crystal	symmetry	case	method	remark	highest phonon wavenumber at q = 0 (without LO–TO splitting) [cm^-1]	observed
tetragonal VMnRu₂	P4/mmm, no. 123	-	r2SCAN	without LO-TO splitting	283	-
trigonal lithium hexafluorotitanate (Li₂TiF₆)	P3̄1m, no. 162	-	r2SCAN	without LO-TO splitting	605	-
LaLu2NO2	P-3m1	-	PBEsol	without LO-TO splitting	525	-
Ca2ZrTiN4	P4mm	-	SevenNet-l3i5 (machine-learned potential)	without LO-TO splitting	815	-
tetragonal RbMgCsF₄	I4mm, no. 107	-	SevenNet-l3i5 (machine-learned potential)	without LO-TO splitting	414	-
NbReSSe3	P3m1	-	rVV10	without LO-TO splitting	356	-
BaSr2Cu	P4mm	-	PET-OMAD-S (machine-learned potential)	without LO-TO splitting	108	-
tetragonal MoRh₂Zn	P4/mmm, no. 123	-	HSE06	without LO-TO splitting	250	-
orthorhombic Ga₅Sn	Cmmm, no. 65	-	PET-OMAD-S (machine-learned potential)	without LO-TO splitting	136	-
β-hafnium molybdate	C2/c, no. 15	(001)-plane biaxial strain: +2%, cell clamped out of plane	PET-MAD-S 1.6 (machine-learned potential)	without LO-TO splitting	974	-
trigonal Si₅C	P3m1, no. 156	+0.8% (0001) biaxial strain	HSE06	without LO-TO splitting	756	-
tetragonal KAuC₂	P4₂/mmc, no. 131	+2.4% (001) biaxial strain	r2SCAN	without LO-TO splitting	1966	unstrained KAuC2 (P4/mmm): highest zone-centre phonon 1997 cm⁻¹ (powder, Raman)